Calculated properties

B2 CoGa (space group Pm-3m), +3% biaxial strain in the (111) plane, other dimensions held; r2SCAN (remark: without LO-TO splitting); highest zone-center phonon frequency: 238 cm-1
GeS2 (germanium(IV) sulfide) (space group P3121), (0001) in-plane biaxial strain of +1.5%, no out-of-plane cell relaxation; optB88-vdW; energy relative to the unstrained cell: 2.220 meV/atom; mean in-plane stress, positive in tension: 0.980 GPa
Sc2PBi (space group P63/mmc), at 1 GPa; PBEsol; lowest optical phonon at the zone centre (negative if imaginary): 52.59 cm⁻¹
Cl4CsK2Tl (space group P2/m), under biaxial strain of +0.8% in the (001) plane; r2SCAN (remark: without LO-TO splitting); highest zone-center phonon frequency: 155 cm-1
AgCsRbSb (space group Ama2), under biaxial strain of +3% in the (001) plane; MN12-SX; calculated smallest direct gap: 1.197 eV
HfO8Sn3 (space group Pmmm); PBEsol (remark: without LO-TO splitting); highest zone-center phonon frequency: 758 cm-1
Br2Cl4Cs2Se (space group I4/mmm), under biaxial strain of -3% in the (001) plane; r2SCAN; strain normal to the (001) plane: 2.932 %
alpha-PtTi; LAK; density of states within about 0.2 eV of the Fermi level: 0.853 states/eV per atom; mean Fermi velocity: 3.555 10⁵ m/s
Al4IrMo2Ru5 (space group I4/mmm); PET-OMAD-S (machine-learned potential); shear modulus (Hill average): 115.2 GPa; Young's modulus (Hill average): 297.4 GPa; highest zone-centre vibration of the computed cell: 388.2 cm⁻¹; energy of mixing from MoIr3Al2 and MoRu3Al2 in the P4/mmm structure: -14.72 meV/atom; Poisson's ratio (Hill average): 0.291; longitudinal speed of sound in a polycrystal: 6.197 km/s
ordered Cd0.75Hg0.25Se0.5S0.25Te0.25 (space group Cm); PET-MAD-S 1.6 (machine-learned potential); shear modulus (Hill average): 14.01 GPa; Young's modulus (Hill average): 38.15 GPa; highest zone-centre vibration of the computed cell: 245.4 cm⁻¹; energy of mixing from Cd3HgSe3Te and Cd3HgS3Te in the Cm structure: -0.211 meV/atom; Poisson's ratio (Hill average): 0.361; longitudinal speed of sound in a polycrystal: 3.278 km/s
BiLa2O2 (space group I4/mmm), under biaxial strain of -1.6% in the (001) plane; revTPSS; calculated band gap: 0.00 eV
CuRh2Sc (space group P4/mmm); PBEsol; lowest optical phonon at the zone centre (negative if imaginary): 138.8 cm⁻¹; resistivity from phonons at 300 K (in the basal plane): 22.01 μΩ cm; resistivity from phonons at 300 K (along c): 29.96 μΩ cm; electron-phonon coupling constant λ: 0.443; electrons' mean free path at 300 K: 3.290 nm
Ag2HgSnSTe3 (space group Cm); PET-OMat-S (machine-learned potential); formation energy: -0.17 eV/atom
ordered Rb0.5Na0.5Br (space group R-3m); r2SCAN+SOC; volume: 33.3 Å³/atom
SnTe2 (tin ditelluride) (space group I4/mmm); rVV10; formation energy: -0.12 eV/atom
ordered Mg0.5Zn0.5O (space group R3m), under biaxial strain of +2% in the (0001) plane; PET-MAD-S 1.6 (machine-learned potential); energy relative to the unstrained cell: 7.977 meV/atom; mean in-plane stress, positive in tension: 5.192 GPa
Hf2Zr2S3Se5 (space group P3m1); r2SCAN+D3(BJ); formation energy: -1.68 eV/atom
zinc-blende magnesium selenide; PBEsol; volume: 26.2 Å³/atom
VPt (space group P4/mmm), +3% biaxial strain in the (100) plane; SCAN; volume: 14.3 Å³/atom; vs measured: unstrained VPt (P4/mmm): volume 14.08 Å³/atom (diffraction)
RbCdAsF6 (space group P312); r2SCAN+D3(BJ)-ATM; mean electronic relative permittivity: 2.261; long-wavelength refractive index (mean over directions): 1.504; birefringence (extraordinary less ordinary index): -0.114
zinc-blende gallium(III) arsenide; AFQMC; volume: 22.6 Å³/atom; vs measured: volume 22.59 Å³/atom (diffraction)
Ge5P6Sn (space group Cm), pressure: 3 GPa; r2SCAN+D3(BJ); lattice constant a: 6.293 Å; lattice constant b: 10.89 Å; lattice constant c: 7.646 Å; density: 4.401 g/cm³; mean distance to the nearest neighbour: 2.335 Å; shortest distance from Sn to its first shell of neighbours: 2.486 Å
HfTiTa6Si4 (space group Amm2); LDA; volume: 15.7 Å³/atom
O6Ti5Zr (space group P-62m); rSCAN (remark: doubtful: it includes the strain energy of another functional's geometry); formation energy: -2.85 eV/atom